PBE gives B2O3 [I213] a magnetic moment per atom of 0.00 μB per atom.

HSE06 gives Na2S [P4/nmm] a calculated energy gap of 3.14 eV.

r2SCAN predicts that ZrCoLi2O4 [I-4m2] has a D_calc of 4.93 g/cm^3, a ΔE vs. competing phases of 47 meV atom⁻¹ and an E_coh per atom of 5.60 eV/atom.

r²SCAN+D4 gives IrLi3Te6 [R-3m] an E_f of -0.51 eV/atom.

DFT (HSE06) gives ilmenite-type MnCoO3 (start: HSE06) a HSE06 band gap before the G0W0 quasiparticle correction of 2.36 eV.

r2SCAN gives Ga2Ir4Na [P42/mnm] an E_f of -0.15 eV/atom.

r²SCAN+U predicts that Co3O4 [Fdd2] (remark: the magnetic order is undecided) has a largest atomic magnetic moment of 2.72 Bohr magnetons, a saturation magnetization of 0.00 T and an energy of the lowest non-ferromagnetic order relative to the ferromagnetic state of -193 meV per magnetic atom. In experiments on Co3O4 (normal spinel, Fd-3m), the ordered moment is 3.02 μB (for Co).

r²SCAN+U gives Ni2Li2TeO6 [C2/m] an energy of the lowest non-ferromagnetic order relative to the ferromagnetic state of -4.9 meV per magnetic atom.

r²SCAN+rVV10 predicts that Bi2Cs3Br9 [Cm] has a magnetic moment per atom of 0.00 μB per atom.

r²SCAN+D4 gives PCl9 [P4/nmm] an E_f of -0.55 eV/atom.

PBEsol gives ZnIr2Co [P-6m2] an E_f of -0.06 eV/atom.

r2SCAN gives MnAlO2(OH)2 [Pm] a D_calc of 3.61 g/cm^3 and an E_coh per atom of 4.90 eV/atom.

r2SCAN gives Na8Tl3In3Ga2 [R3m] an E_f of -0.17 eV/atom.

PBE+U gives MnBa2SbO6 [R-3m] a calculated Eg^dir of 1.52 eV.

r²SCAN+rVV10 gives LaTlBr6 [R3] a calculated Eg^dir of 2.07 eV.

r²SCAN+rVV10 gives SbSiI7 [P63] a calculated energy gap of 2.36 eV.